Simulation summary

MnBi₂Se₂Te₂ in R3̄m, 2D sheet, thickness of 2 layers by DFT-PBE -> calculated band gap E_g 0.47 eV
zircon-type HfSiO₄ by DFT-PBE -> calculated band gap E_g 5.17 eV [observed: HfSiO4 (amorphous): band gap = 6.0 eV]
Sn₂GeSi₂CN₈ in Pm by PBE0@PBE -> calculated band gap E_g 2.97 eV
NaYbS₂ in R3̄m, (112̄0) slab, 5.9 Å thin film by HSEsol (remark: 4f levels left out) -> calculated band gap E_g 2.74 eV [observed: bulk NaYbS2 (R-3m): band gap = 2.7 eV (optical absorption)]
orthorhombic NiSi in Pnma, (001) slab, 5.5 Å thin film by AM05 -> calculated band gap E_g 0.00 eV [observed: bulk NiSi (Pnma): band gap = 0 eV (metallic, no gap)]
HfRu, (110) slab, thickness of about 9 Å, with substitution of the outermost Hf by Ti by vdW-DF-cx -> calculated band gap E_g 0.00 eV
hcp Cd, (101̄0) slab, 10.2 Å thin film by PBE+D3 -> calculated band gap E_g 0.00 eV [observed: bulk Cd (P63/mmc): band gap = 0 eV (a metal, no gap)]
Ga2AlAs2Sb in Imm2, (010) surface, 10.3 Å film by HSEsol -> calculated band gap E_g 1.07 eV
Sc₂TiSiO₇ in Cm, (010) slab, 4.4 Å thin film by DFT-PBEsol -> calculated band gap E_g 3.08 eV
GeS₂O₆ in P2₁/c by RPBE -> calculated band gap E_g 3.38 eV
Hf₂TiSe₆ in R3̄, 2D sheet, 1-layer-thick film by optB86b-vdW (remark: doubtful: the gap is so narrow that the bands may be crossed or inverted) -> calculated band gap E_g 0.04 eV
GaAlTeO₆ in P4̄2₁m, (100) slab, 6.9 Å thin film by HSE06@PBE -> calculated band gap E_g 2.76 eV
TiAl, (110) film, about 10 Å thick ({100} on the underlying cubic axes), with Ge for the outermost Al by LDA+SOC -> calculated band gap E_g 0.00 eV
low quartz (SiO₂) by DFT-HSE06 -> calculated band gap E_g 7.43 eV [observed: band gap = 8.9 eV (hexagonal, direct)]
sinoite (Si₂N₂O), (010) slab, 5.5 Å thin film by HSE06@PBE -> calculated band gap E_g 4.08 eV
Ti3Al in P63/mmc by DFT-HSE06 -> calculated band gap E_g 0.00 eV [observed: band gap = 0 eV (metallic, no gap)]
Hf₂ZrS₄TeSe in Cm by GW (G0W0 from PBEsol) -> calculated band gap E_g 0.97 eV
BiSbSTe2 in R3m, sheet, 3 layers by optB86b-vdW (remark: doubtful: the gap is so narrow that the bands may be crossed or inverted) -> calculated band gap E_g 0.03 eV
ZrO2 in P42/nmc by DFT-r2SCAN -> calculated band gap E_g 4.60 eV [observed: band gap = 5.8 eV (tetragonal)]
Ge₈Te₅Se₃, 2D sheet by DFT (LDA) -> calculated band gap E_g 0.72 eV
WSSe in P-3m1, sheet, 2 layers by HSE06@PBE -> calculated band gap E_g 1.57 eV [observed: WSSe (P3m1): optical gap = 1.89 eV (film, 1 layer, 4 K, reflectance contrast and photoluminescence)]
Si-I by PBE0 -> calculated band gap E_g 1.90 eV [observed: band gap = 1.09 eV (300 K, thermal gap)]
In₂SeS in P2₁/m, 2D sheet, 1-layer-thick film by DFT (LDA) -> calculated band gap E_g 1.76 eV
ZrTiSi4 in Pm by DFT-PBEsol -> calculated band gap E_g 0.00 eV